Computed values

compound  space group  case  method  remark  result  measured
chalcopyrite copper gallium diselenide  -  molybdenum-for-gallium substitution (Mo_Ga), substitution level 1/8  PBEsol  -  total magnetic moment per cell 1.073 Bohr magnetons; maximum local spin moment 0.781 Bohr magnetons  -
cubic Li2Cu6ZrTiTe8  F-43m  -  WC  -  V/N 25 Å^3/atom  -
tetragonal BaCaTe4  P4/nbm  scandium-for-calcium substitution (Sc_Ca), substitution level 1/8  HSE06  -  computed largest energy gap near the Fermi level 0.641 eV; computed energy separation between the highest filled and lowest empty states 0.000 eV  -
ScRh2NiB  P4/mmm  neutral Rh vacancy, 30-atom cell, from the pure elements  r2SCAN-L  doubtful: it includes the strain energy of another functional's geometry  formation enthalpy 1.6 eV  -
monoclinic Ag2HgSiS3Se  Cm  -  PBEsol  -  reciprocal of the direction-averaged inverse hole effective mass 0.917 m_0; Hill-averaged shear modulus GH 16.70 GPa; isotropic Young's modulus in the Voigt–Reuss–Hill (VRH) scheme 45.73 GPa; VRH Poisson's ratio 0.369; longitudinal wave velocity of the polycrystalline aggregate 3.747 km/s  -
hexagonal Hf6GaBi2  P-62m  neutral hafnium-on-bismuth antisite defect (Hf_Bi), supercell size: 27 atoms  PBEsol  -  near-Fermi-level density of states (DOS, window half-width ≈ 0.4 eV) 0.618 states/eV per atom  -
orthorhombic potassium aurate  Cmcm  -  r²SCAN  -  V/N 19 Å^3/atom  KAuO2 (Pmmm): volume 15.75 Å³/atom (diffraction)
tetragonal TaW7  P4/mmm  niobium-for-tantalum substitution (Nb_Ta), substitution level 1/4  PET-OMAD-S (machine-learned potential)  -  substitutional energy 0.1 eV  -
monoclinic Ba3TaSn2O9  P2/m  neutral oxygen vacancy (V_O) (site 4 of 4), supercell size: 30 atoms  r²SCAN  -  near-Fermi-level density of states (DOS, window half-width ≈ 0.4 eV) 0.003 states/eV per atom  -
orthorhombic BeHgZnTe3(010) surface  Imm2  4.3 Å thick  MS1  doubtful: it includes the strain energy of another functional's geometry  surface energy σ 0.2 J m-2  -
tetragonal YCoAl5  P4/mmm  neutral aluminum-on-cobalt antisite defect (Al_Co), supercell size: 28 atoms  PBEsol  -  near-Fermi-level density of states (DOS, window half-width ≈ 0.4 eV) 0.339 states/eV per atom  -
CaCu9Cd2  -  (100) film, about 8 Å thick, with Zn for the outermost Cd  HSE06  -  computed energy gap 0.0 eV  -
FePd6Au5  Cmmm  (010) surface, 11.9 Å film  r²SCAN  -  work function 5.2 eV  -
tetragonal Zr2PdH2  I4/mmm  -  PBEsol+DMFT  -  computed energy gap 0.0 eV  -
tetragonal TiRh2Ge  I4/mmm  -  r2SCAN+SOC  -  near-Fermi-level density of states (DOS, window half-width ≈ 0.4 eV) 0.451 states/eV per atom  -
monoclinic Cs2Cu2Cd2SeS3  Cm  -  r2SCAN+rVV10  -  computed energy gap 2.3 eV  -
trigonal Rh3Zn2Sb  P-3m1  -  PBEsol  -  formation enthalpy -0.4 eV/atom  -
cubic PtGaGe  F-43m  -  PBEsol  -  near-Fermi-level density of states (DOS, window half-width ≈ 0.4 eV) 0.302 states/eV per atom  -
L10 MnPd  -  -  PBEsol  -  near-Fermi-level density of states (DOS, window half-width ≈ 0.4 eV) 0.540 states/eV per atom; maximum local spin moment 3.701 Bohr magnetons  MnPd (CuAuI type, P4/mmm): ordered moment 4.4 μB (for Mn, 298 K, neutron diffraction)
LaCoNiGa5  Imm2  -  PBEsol  -  formation enthalpy -0.5 eV/atom  -
monoclinic Co5PtAl8  P2/m  -  PBEsol  -  computed energy gap 0.0 eV  -
hexagonal Hf3ZrNb2N6  P-6m2  neutral nitrogen vacancy (V_N) (next to 3 Hf and 3 Nb), supercell size: 48 atoms  r2SCAN+SOC  -  near-Fermi-level density of states (DOS, window half-width ≈ 0.4 eV) 0.334 states/eV per atom  -
hexagonal AuInSn  P6_3mc  neutral gold vacancy (V_Au), supercell size: 24 atoms  TM  -  near-Fermi-level density of states (DOS, window half-width ≈ 0.4 eV) 0.425 states/eV per atom  -
orthorhombic MgCdZnS3  Imm2  -  PBEsol  -  lattice constant a 3.954 angstrom; b 3.959 angstrom; c-axis length 16.93 angstrom; ρ 3.737 g/cm³; nearest-neighbor distance averaged over all atoms 2.403 angstrom; average bond length from S to its 4 closest atoms 2.432 angstrom  -
tetragonal SnGe5  P-4m2  phosphorus-for-germanium substitution (P_Ge) (site 3 of 6), substitution level 1/20  SG4  -  near-Fermi-level density of states (DOS, window half-width ≈ 0.4 eV) 0.169 states/eV per atom  -
scheelite-type yttrium orthovanadate  I4_1/a  silver-for-yttrium substitution (Ag_Y), substitution level 1/4  optB88-vdW  doubtful: it includes the strain energy of another functional's geometry  substitutional energy 12.0 eV  -
cubic Ba4SO3  P-43m  -  r²SCAN  -  bulk modulus B0 45 GPa  -
monoclinic Y2Au2Hg3  C2/m  -  PET-MAD-S 1.6 (machine-learned potential)  -  Debye characteristic temperature from elastic data 140.9 K  -
orthorhombic In2Al2PAs3  Pmm2  silicon-for-phosphorus substitution (Si_P), substitution level 1/4  HSE06  -  computed largest energy gap near the Fermi level 1.523 eV; computed energy separation between the highest filled and lowest empty states 0.000 eV  -
tetragonal AgCu2AsS4  I-42m  -  r²SCAN  -  computed largest energy gap near the Fermi level 0.405 eV; computed energy separation between the highest filled and lowest empty states 0.405 eV  -
hexagonal Ti4GeC2P  P-6m2  neutral native germanium interstitial (Ge_i), 32-site supercell, all Δμ = 0 relative to the elemental phases  r²SCAN  -  formation enthalpy 2.9 eV  -
rhombohedral gold  R-3m  neutral oxygen interstitial (O_i), 27-site supercell, all Δμ = 0 relative to the elemental phases  HSE06+D3(BJ)  doubtful: it includes the strain energy of another functional's geometry  formation enthalpy 2.0 eV  -